Computed values

| Crystal | Space group | measured | Functional | V/N [Å³ per atom] |
|---|---|---|---|---|
| rhombohedral Cs1 O6 Te2 | R-3m | volume 15.55 Å³/atom (298 K, diffraction) | PBE | 16.4 |